MgVO2 in C2/m, ε_[100] = -1%, uniaxial
functional: mBJ
calculated E_gap: 2.43 eV

ZrTi5O6 in P-62m
functional: MACE-MPA-0 (machine-learned potential)
mean atomic volume: 10.6 A^3/atom

ordered Cd0.25Zn0.75S in P-4m2
functional: Stillinger-Weber (force field)
lowest zone-centre optic mode frequency (negative when imaginary): 69.25 cm^-1

B2 CoGa in Pm-3m, under biaxial strain of +1% in the (111) plane
functional: MACE-MPA-0 (machine-learned potential)
mean atomic volume: 12.1 A^3/atom
measured: unstrained CoGa (Pm-3m): volume 11.98 Å³/atom (diffraction)

Ca2SSe in P4/mmm, +0.75% biaxial strain in the (001) plane
functional: PET-OMat-S+D3(BJ) (machine-learned potential)
mean atomic volume: 24.2 A^3/atom

Ag2ZnGeS3Se in Cm
functional: HSE12s
lowest zone-centre optic mode frequency (negative when imaginary): 50.12 cm^-1

AlInO2Cl2 in Pmm2
functional: vdW-DF3-opt1
calculated lowest direct bandgap: 3.349 eV

SrPd2Al3 in P6/mmm
functional: HSE06
N(E) within ~0.2 eV of E_F: 0.498 states/eV per atom

ZrTaAl4 in F-43m
functional: SCAN
N(E) within ~0.2 eV of E_F: 0.417 states/eV per atom

Zn2SnSiP4 in I-4
functional: PET-MAD-S 1.6 (machine-learned potential)
ΔH_f: -0.33 eV per atom

BaZrAsPO8 in Cm
functional: HSE06
mass per unit volume: 4.076 g/cm3
average nearest-neighbor distance: 1.732 Å
unit-cell parameter a: 8.680 Å
unit cell dimension b: 5.454 Å
lattice parameter c: 7.966 Å
conventional unit cell angle β: 92.56 degrees

CsAlSe3 in Cc, -0.8% biaxial strain in the (001) plane
functional: BEEF-vdW
mean atomic volume: 35.7 A^3/atom